DFT results

DFT (PBE) gives BaCuRuAs2 (space group I-4m2) a cell length a of 4.135 Å, a length of lattice vector c of 12.68 Å, a crystallographic density Dx of 6.922 g/cc, an avg. NN distance rNN of 2.657 Å and a min. internuclear distance of 2.457 Å. DFT (LDA) gives a 2D sheet of 1T-HfSe2 (space group P-3m1) (5 ML) an electron affinity (EA) of 5.40 eV. DFT (LDA) predicts that a 2D sheet of HfSn4S10 (space group C2/m) (2 ML) (remark: doubtful: the k-mesh, or the interpolation on it, may be too coarse) has a hole effective mass (harmonic mean over directions) of 2.029 m_e. DFT (PBEsol) predicts that the (110) face of Li2RhGa (space group F-43m) (4.2 Å slab) has a surface energy per unit area of 1.01 J m-2. When bulk IrTe2 (C2/m) is measured, the band gap is 0 eV (a metal, no gap). optB88-vdW gives the (110) face of IrTe2 (space group C2/m) (9.3 Å slab) a calculated Eg of 0.00 eV. As measured, SnO2 (P42/mnm) has an ionisation energy of 7.9 eV. DFT (PBEsol) gives the (100) face of tetragonal rutile SnO2 (9.5 Å slab) an ionization potential of 8.08 eV. HSE03 gives As incorporated on the S sublattice (As_S) in a sheet of GeS (1/16 substitution) (remark: doubtful) a total magnetic moment per cell of 1 μB. DFT (LDA) gives the (11-20) face of B2CS (space group R3m) (8.7 Å slab) an ionization potential of 4.75 eV. rev-vdW-DF2 predicts that a 2D sheet of molybdite (MoO3) (1L) has a hole effective mass (harmonic mean over directions) of 1.201 m_e. DFT (PBE) predicts that the (110) face of B2 CoAl (space group Pm-3m) (6.0 Å slab) has an avg. NN distance rNN of 2.446 Å, a distance between the top and bottom atomic planes of the slab of 4.203 Å and a min. internuclear distance of 2.414 Å. In the lab, bulk ZnTe (F-43m) shows a band gap of 2.3 eV (300 K). hybrid DFT (HSE06) predicts that the (110) face of ZnTe (8.7 Å slab) has a calculated Eg of 2.60 eV. WC predicts that the (110) surface of rock-salt BaO (space group Fm-3m) (9.9 Å film) (remark: doubtful: it includes the strain energy of another functional's geometry) has a surface energy per unit area of 0.86 J m-2. DFT (PBEsol) predicts that the (11-20) surface of TaSiC2 (space group P63mc) (6.4 Å film) has a surface energy per unit area of 2.05 J m-2. DFT (r2SCAN) gives a neutral Zr-on-Pb antisite in Pb2ZrTiO6 (space group Pmm2) (30-atom cell, from the pure elements) (remark: doubtful: it includes the strain energy of another functional's geometry) a defect formation energy of -2.28 eV. MS2 gives Ga substituting for Cu (next to 4 Al, 4 Cu and 4 Pd) in FePd3Cu3Al (space group P-4m2) (16.7% Ga) a DOS within ~0.4 eV of EF of 0.482 states/eV per atom, a spin polarization near the Fermi level of -38.23 %, a total magnetic moment per cell of 6.747 μB and a max. atomic spin moment ms of 3.175 μB. AM05 predicts that Sb substituting for Zr (site 2 of 2) in Zr3SiO8 (space group Cmmm) (1 in 6) (remark: doubtful) has a total magnetic moment per cell of 0.258 μB and a max. atomic spin moment ms of 0.032 μB.